V3Se2 [I4/mmm]
functional: r²SCAN+rVV10
shear modulus: 44 GPa
Young's modulus: 106 GPa

α-thorium silicate
functional: hybrid DFT (HSE06)
volume: 13.4 Å³ per atom
lab value: volume 13.43 Å³/atom (diffraction)

PbBa3F8 [I4/mmm]
functional: G0W0@HSE06
least direct gap by G0W0 from HSE06: 9.39 eV
excess of the least direct gap over the band gap by G0W0 from HSE06: 0.27 eV

Sm4Si2O7S3 [I41/amd]
functional: hybrid DFT (HSE06)
volume: 15.2 Å³ per atom
lab value: volume 15.25 Å³/atom (diffraction)

CuAlGeTe4 [I-4]
functional: DFT (r2SCAN)
electronic permittivity by r2SCAN: 11.78

A15 IrNb3
functional: DFT (r2SCAN)
shear modulus: 111 GPa
Young's modulus: 288 GPa

ilmenite-type zinc metatitanate, substrate: sapphire(0001)
functional: DFT (r2SCAN)
strain at the best simple match to sapphire(0001): 6.1 %
strain at the best match to sapphire(0001) that keeps its symmetry: 6.1 %
strain at the best simple match to sapphire(0001) that keeps its symmetry: 6.1 %

tetragonal pentatantalum trisilicide
functional: r²SCAN+DMFT at 600 K with a fixed double counting, paramagnetic
paramagnet's gap by DMFT: 0.0 eV
mass enhancement by DMFT: 1.06
electronic heat capacity coefficient γ by DMFT, per formula unit: 6.1 mJ/(mol K²)
largest instantaneous local moment along one axis by DMFT: 1.67 μB
paramagnet's largest lasting local moment along one axis by DMFT: 0.05 μB
lab value: band gap 0 eV (metallic, no gap)

Sc2Se2S [C2/m]
functional: r²SCAN+rVV10
volume: 22.8 Å³ per atom

Ta3Ti2B6 [Cmmm]
functional: DFT (r2SCAN)
energy of formation: -0.94 eV per atom

ZnLiKS2 [I-4m2]
functional: DFT (r2SCAN)
density: 2.84 g/cm³
energy above competing phases: -30 meV/atom
cohesive energy: 3.28 eV/atom

ordered MgGeSb0.5P1.5 [C2]
functional: DFT (r2SCAN)
energy of formation: -0.31 eV per atom